HfSn3O8 (C222) by r2SCAN (remark: doubtful) → hole mass (harmonic mean over directions) 2.663 m_e
ZrTe5, sheet, +0.8% biaxial strain in its plane by LDA (remark: doubtful) → work function 4.71 eV
NbP (I41md) by LAK → lowest optical phonon at the zone centre (negative if imaginary) 185.4 cm⁻¹
GaGeSbTe₄, nanosheet by r2SCAN (remark: doubtful) → ionization potential 5.23 eV
cubic Au₄InSb (F-43m, no. 216) by PBEsol → energy of formation 0.00 eV per atom
M-O₄TaY by PBE0 → computed band gap 6.46 eV [experiment: optical gap 5.0 eV (single crystal, absorption edge from Tauc plots of polarized transmittance)]
Sb₂Te₃, nanosheet by PBEsol → ionization potential 4.95 eV
orthorhombic Li₂NO₂P (Cmc2₁, no. 36), +3% equibiaxial strain in (010), other strain components zero by PBEsol → lowest optical phonon at the zone centre (negative if imaginary) 186.6 cm⁻¹, mean electronic relative permittivity 2.989, long-wavelength refractive index (mean over directions) 1.729
orthorhombic CoCuNi (Imm2, no. 44), shear strain of +2.4% between the [010] and [100] directions by PBEsol → net moment 0.75 μB per atom
tetragonal GeO₈SiZr₂ (I-4, no. 82) by PW91 → computed band gap 3.78 eV
cubic MnRh₂Si (Fm-3m, no. 225) by PBE → net moment 1.17 μB per atom
L10 FeNi, at 15 GPa by r2SCAN → net moment 1.72 μB per atom [experiment: Fe0.5Ni0.5 (alloy, Fm-3m) at ambient pressure: saturation moment per atom 1.69 μB (experimental value quoted from Swartzendruber et al.)]
orthorhombic Fe₂Sn (Cmmm, no. 65) by PBEsol → lattice constant a 4.036 Å, lattice constant b 7.114 Å, lattice constant c 2.930 Å, density 9.094 g/cm³, mean distance to the nearest neighbour 2.474 Å
monoclinic GaIn₃N₄ (Pm, no. 6), (010) in-plane biaxial strain of +1% by PBEsol → energy relative to the unstrained cell 2.082 meV/atom, mean in-plane stress, positive in tension 2.490 GPa
orthorhombic GeHfO₄ (Cmmm, no. 65) by PBE → static permittivity 22.0
CdZn3S2Se2 (R3m), +1.2% biaxial strain in the (11-20) plane by r2SCAN → strain normal to the (11-20) plane -0.948 %
NbTaC2 (P4/mmm) by optB88-vdW → density of states within about 0.2 eV of the Fermi level 0.349 states/eV per atom, mean Fermi velocity 8.401 10⁵ m/s, shear modulus (Hill average) 226.2 GPa, Young's modulus (Hill average) 546.2 GPa, elastic constant C11 594.9 GPa, elastic constant C12 224.3 GPa
rock-salt NaBr (Fm-3m) by PBE → hole mass (harmonic mean over directions) 0.992 m_e
beta′-AuZn by PBEsol → volume 15.3 Å³ per atom [experiment: volume 15.48 Å³/atom (diffraction)]
orthorhombic C₃CrTa₂ (Immm, no. 71) by SevenNet-0 (machine-learned potential) → energy of formation -0.33 eV per atom
tetragonal AuBS₂ (I-42d, no. 122) by PBE → density 6.905 g/cm³, mean distance to the nearest neighbour 2.105 Å, lattice constant a 5.387 Å, lattice constant c 9.012 Å, mean distance from the Au site to its 4 nearest neighbours 2.522 Å
monoclinic Mo₃ReS₄Te₄ (Pm, no. 6) by rev-vdW-DF2 → energy of formation -0.44 eV per atom
monoclinic Co₆GePd₂Si₇ (Pm, no. 6) by PET-OMat-S (machine-learned potential) → energy of formation -0.47 eV per atom
nitratine (NNaO₃) (R-3c, no. 167) by MACE-MPA-0 (machine-learned potential) → lowest optical phonon at the zone centre (negative if imaginary) 59.89 cm⁻¹
cubic HfMg₂O₆Ti (Fm-3m, no. 225) by TPSS → mean electron mass 0.28 electron masses
orthorhombic MoN₂W (Imm2, no. 44), uniaxially strained by +1% along [100] by PBE → volume 10.3 Å³ per atom
rhombohedral Li₂MgMn₃O₈ (R-3m, no. 166), (0001) in-plane biaxial strain of -0.8% by CHGNet 0.3.0 (machine-learned potential) → volume 10.2 Å³ per atom
trigonal Br₄InNa (P3m1, no. 156) by PBE+D3(BJ) → lattice constant a 4.151 Å, lattice constant c 11.09 Å, density 4.591 g/cm³, mean distance to the nearest neighbour 2.875 Å
rhombohedral AlGaO₃ (R3c, no. 161) by GW (G0W0 from PBE) → computed smallest direct gap 5.816 eV [experiment: AlGaO3 (alloy, R-3c): band gap 6.45 eV (film, XPS energy-loss onset)]
tetragonal S₂Se₃Zn₅ (I-4m2, no. 119) by PBE → lattice constant a 3.970 Å, lattice constant c 28.04 Å, density 4.719 g/cm³, mean distance to the nearest neighbour 2.414 Å
trigonal Al₂C₂Hf₃Ti (P-3m1, no. 164), P-3m1-ordered, unlike-pair fraction 17% by PET-MAD-S 1.6 (machine-learned potential) → volume 15.8 Å³ per atom
trigonal CMo₃N₃Ti (P3m1, no. 156), shear strain of +3.38% between the [1-100] and [0001] directions by r2SCAN → density of states within about 0.2 eV of the Fermi level 0.310 states/eV per atom, energy relative to the unstrained cell 8.406 meV/atom, shear stress 7.895 GPa